{"compound": "tetradymite-type Bi2Se2Te", "experimental value": "Bi2Se2Te (alloy, R-3m): band gap 0.25 eV (ARPES at 10-80 K)", "method": "N12", "computed widest gap near the Fermi level [eV]": 0.720, "computed gap between filled and empty levels [eV]": 0.720}
{"compound": "rhombohedral P4N3Cl11", "space_group": "No. 146", "system": "carbon at the nitrogen position (C_N), 1/6 substitution", "method": "PBEsol+D3", "computed widest gap near the Fermi level [eV]": 2.480, "computed gap between filled and empty levels [eV]": 0.400}
{"compound": "rhombohedral In7Te10", "space_group": "No. 155", "system": "molybdenum at the indium position (Mo_In) (site 1 of 3), 1/14 substitution", "method": "HSE06", "remark": "doubtful: a missing or small moment may come from starting with too little spin, or none", "computed widest gap near the Fermi level [eV]": 1.098, "computed gap between filled and empty levels [eV]": 1.098, "net spin moment of the cell [μB]": 1, "largest spin moment on one atom [μB]": 0.930}
{"compound": "monoclinic YScTl2Te4", "space_group": "No. 10", "system": "neutral tellurium vacancy (V_Te) (next to 1 Sc, 3 Tl and 2 Y), 32-site supercell", "method": "revM06", "remark": "doubtful", "computed widest gap near the Fermi level [eV]": 1.904}
{"compound": "trigonal Na3InCl6", "space_group": "No. 163", "system": "bromine at the chlorine position (Br_Cl), 1/24 substitution", "method": "HSE06", "computed widest gap near the Fermi level [eV]": 4.942, "computed gap between filled and empty levels [eV]": 4.942}
{"compound": "SrAg2SnS3Se", "space_group": "P1", "method": "r2SCAN-L", "computed widest gap near the Fermi level [eV]": 0.423, "computed gap between filled and empty levels [eV]": 0.423}
{"compound": "CdZn7SeTe7", "space_group": "P1", "system": "I substituting for Te (site 2 of 7), 1 in 14", "method": "HSE06", "computed widest gap near the Fermi level [eV]": 1.782, "computed gap between filled and empty levels [eV]": 0.000}
{"compound": "monoclinic CaMgPO4F", "space_group": "No. 15", "method": "B1WC", "computed widest gap near the Fermi level [eV]": 7.375, "computed gap between filled and empty levels [eV]": 7.375}
{"compound": "HgIn4P4S", "space_group": "R3m", "system": "Cd substituting for In (site 2 of 4), 1 in 16", "method": "r2SCAN+D3(BJ)-ATM", "computed widest gap near the Fermi level [eV]": 0.676, "computed gap between filled and empty levels [eV]": 0.000}
{"compound": "chalcopyrite zinc germanium arsenide", "space_group": "No. 122", "experimental value": "band gap 1.16 eV (thermal gap, extrapolated to 0 K, conductivity)", "method": "HISS", "computed widest gap near the Fermi level [eV]": 1.508, "computed gap between filled and empty levels [eV]": 1.508}
{"compound": "tetragonal BaNi2Sn2O7", "space_group": "No. 139", "system": "fluorine at the oxygen position (F_O) (6-fold site), 1/14 substitution", "method": "HSE06", "remark": "not the ground state; doubtful: the moment doesn't fit the electron count, so bands are partly filled on this k-mesh", "computed widest gap near the Fermi level [eV]": 1.539, "computed gap between filled and empty levels [eV]": 0.000, "net spin moment of the cell [μB]": 7.75, "largest spin moment on one atom [μB]": 1.702}
{"compound": "triclinic K6CuSi2O8", "space_group": "No. 2", "system": "sulfur at the oxygen position (S_O) (site 3 of 4), 12.5% S doping", "method": "ωB97X", "computed widest gap near the Fermi level [eV]": 7.821, "computed gap between filled and empty levels [eV]": 7.821, "net spin moment of the cell [μB]": 1, "largest spin moment on one atom [μB]": 0.615}
{"compound": "Pb7S5Se2", "space_group": "P-1", "method": "HSE06", "computed widest gap near the Fermi level [eV]": 0.829, "computed gap between filled and empty levels [eV]": 0.829}
{"compound": "wurtz-kesterite Li2ZnSnSe4", "system": "sodium at the lithium position (Na_Li) (site 1 of 2), 1/8 substitution", "experimental value": "undoped Li2ZnSnSe4 (monoclinic, Pc): band gap 2.0 eV", "method": "HSE06", "computed widest gap near the Fermi level [eV]": 2.601, "computed gap between filled and empty levels [eV]": 2.601}
{"compound": "monoclinic BaLaF5", "space_group": "No. 15", "system": "potassium at the barium position (K_Ba), 1/6 substitution", "method": "HSE06", "computed widest gap near the Fermi level [eV]": 9.081, "computed gap between filled and empty levels [eV]": 0.000, "net spin moment of the cell [μB]": 1, "largest spin moment on one atom [μB]": 0.083}
{"compound": "orthorhombic ordered Cd0.25Hg0.25Zn0.5Te", "space_group": "No. 25", "system": "aluminum at the zinc position (Al_Zn), 1/8 substitution", "method": "HSE06", "computed widest gap near the Fermi level [eV]": 1.181, "computed gap between filled and empty levels [eV]": 0.000}
{"compound": "monoclinic WAlO4", "space_group": "No. 12", "system": "lead at the tungsten position (Pb_W), 1/8 substitution", "method": "HSE06", "computed widest gap near the Fermi level [eV]": 2.230, "computed gap between filled and empty levels [eV]": 2.230}
{"compound": "Ag2O3", "space_group": "Fdd2", "method": "BLYP", "computed widest gap near the Fermi level [eV]": 0.203, "computed gap between filled and empty levels [eV]": 0.203}
{"compound": "tetragonal ordered In0.8Ga0.2P0.6Sb0.4", "space_group": "No. 119", "system": "neutral phosphorus vacancy (V_P) (next to 2 Ga and 2 In), 30-site supercell", "method": "HSE06", "computed widest gap near the Fermi level [eV]": 0.358, "computed gap between filled and empty levels [eV]": 0.000}
{"compound": "orthorhombic LuTaN2O", "space_group": "No. 26", "method": "HSE06", "computed widest gap near the Fermi level [eV]": 2.586, "computed gap between filled and empty levels [eV]": 2.586}
{"compound": "Ta2O5", "space_group": "Cmmm", "system": "neutral O vacancy (site 2 of 3), 28-atom cell", "experimental value": "undoped Ta2O5 (phase not stated): band gap 3.9 eV", "method": "PBEsol", "computed widest gap near the Fermi level [eV]": 1.571, "computed gap between filled and empty levels [eV]": 0.549}
{"compound": "triclinic LiCoSO4F", "space_group": "No. 2", "system": "neutral hydrogen interstitial (H_i), 32-site supercell", "method": "PBEsol", "computed widest gap near the Fermi level [eV]": 0.846, "computed gap between filled and empty levels [eV]": 0.000}
{"compound": "orthorhombic K3H2F", "space_group": "No. 71", "method": "HISS", "computed widest gap near the Fermi level [eV]": 5.364, "computed gap between filled and empty levels [eV]": 5.364}
{"compound": "pseudowollastonite-type strontium metasilicate", "system": "yttrium at the strontium position (Y_Sr) (site 1 of 2), 1/6 substitution", "method": "r2SCAN+D3(BJ)-ATM", "computed widest gap near the Fermi level [eV]": 5.178, "computed gap between filled and empty levels [eV]": 0.000}